r²SCAN predicts that half-Heusler NbCoSb has a ρ of 8.64 g/cm^3, a cohesive energy of 4.76 eV per atom and a DOS at the Fermi level of 1.14 per eV per atom. When NbCoSb (F-43m) is measured, the density is 8.866 g/cm³ (half-Heusler, polycrystal, from lattice constant, hot pressed at 1100 C, X-ray density).

r²SCAN+U+rVV10 predicts that MnFeCl4 in R-3m has a formation enthalpy of -1.4 eV per atom.

r²SCAN linear response gives K2NiBr3Cl in Immm a linear-response magnon bandwidth W of 165 meV, a linear-response Curie–Weiss temperature ΘCW of -541 K and a magnon velocity from linear response of 92.1 km/s.

r²SCAN+rVV10 predicts that RbCaAs in F-43m has a ρ of 3.58 g/cm^3, an energy relative to competing phases of 433 meV/atom and a cohesive energy of 2.65 eV per atom.

r²SCAN predicts that LuMn6Sn6 in P6/mmm has a net spin moment of 0.0 μB per atom.

r²SCAN+rVV10 gives NdMoBO6 in P2_1 a K0 of 124 GPa.

r²SCAN gives LuCu3S3 in R-3 a net spin moment of 0.0 μB per atom.

GGA-PBE predicts that tetragonal LaOF in P4/nmm has a formation enthalpy of -3.8 eV per atom. Experiment gives LaOF (R-3m) a formation enthalpy of -1211 kJ/mol (powder, 298 K, oxide melt drop solution calorimetry).

r²SCAN+rVV10 predicts that KHgBi in Pnma has a formation enthalpy of -0.4 eV per atom.

r²SCAN+D4 with independent particles and HSE06's gap, at 589 nm predicts that (POCl3)(Cl2) in Pc (gap: HSE06, wavelength: 589, thickness: 500) has a refractive index n at 589 nm (below the direct band gap) of 1.68 and a birefringence Δn at 589 nm for a photon energy below the direct gap of 0.162.

PBE+U predicts that FeCrSiO5 in C2/c has a maximum local moment m_max of 3.91 Bohr magnetons, a μ0M of 0.00 T and an energy of the lowest non-ferromagnetic order relative to the ferromagnetic state of -99 meV per magnetic atom.

HSEsol predicts that Sc2IBr2 in C2/m has a calculated Eg (direct) of 1.24 eV, a ρ of 4.03 g/cm^3 and an energy relative to competing phases of 11 meV/atom.

rev-vdW-DF2 predicts that BaBi2O6 in P-31m has a net spin moment of 0.0 μB per atom.

r²SCAN predicts that TiGa3 in P6_3/mmc has a net spin moment of 0.0 μB per atom.

r²SCAN gives CaZnGe in P6_3/mmc a formation enthalpy of -0.6 eV per atom.

r²SCAN gives GdFe3NiB4 in Pmn2_1 a ρ of 7.82 g/cm^3, an energy relative to competing phases of 127 meV/atom, a cohesive energy of 5.56 eV per atom and a DOS at the Fermi level of 0.29 per eV per atom.

HSE gives NaBeH3 in P21 a calculated VBM–CBM gap of 6.1 eV.

a test of r²SCAN+rVV10's magnetic order (no splitting calculated) predicts that ScCrN2 in C2/c has a HSE06 mean altermagnetic band splitting of 0.000 eV.

r²SCAN gives Ca3ReO6 in P21/c a formation enthalpy of -2.8 eV per atom.

r²SCAN gives Li7Zr2Tl3 in I4/mmm (remark: the magnetic order is undecided) a net spin moment of 0.0 μB per atom.

r²SCAN+rVV10 gives RbAgCl2 in P4/nmm a formation enthalpy of -1.5 eV per atom.

r²SCAN gives Mn2FeCo2Ge in P-3m1 a net spin moment of 1.3 μB per atom.

GGA-PBE predicts that Ta2MoN in P63/mmc has a ρ of 13.64 g/cm^3, an energy relative to competing phases of 261 meV/atom, a cohesive energy of 7.39 eV per atom and a DOS at the Fermi level of 0.81 per eV per atom.

GGA-PBE predicts that GaVO4 in I-4 has a net spin moment of 0.0 μB per atom.

r²SCAN+U predicts that BaMn2PuO6 in P4/mmm has a maximum local moment m_max of 4.33 Bohr magnetons, a μ0M of 1.18 T and a magnitude of the spin polarization at the Fermi level of 100 %.

r²SCAN gives Na2MgRuH6 in Fm-3m a net spin moment of 0.0 μB per atom.

r²SCAN gives Al6Si4C7N2 in R-3m a ρ of 3.12 g/cm^3, an energy relative to competing phases of 102 meV/atom, a cohesive energy of 5.87 eV per atom and a DOS at the Fermi level of 0.039 per eV per atom.

r²SCAN gives BaRh6Bi4 in P-6m2 a volume of 20 Å³/atom.

r²SCAN gives L12 Mn3Ir in Pm-3m a magnetization allowing for noncollinear spins of 0.00 T and an EFM − E_min (minimum over collinear and non-collinear orders) of 465 meV per magnetic atom.

r²SCAN gives LuAuS2 in P2_1/c a formation enthalpy of -1.4 eV per atom.

r²SCAN gives Gd2UO4Se in R-3m a volume of 16 Å³/atom.

r²SCAN+U gives KV3O5 in P-1 a calculated Eg (direct) of 1.07 eV.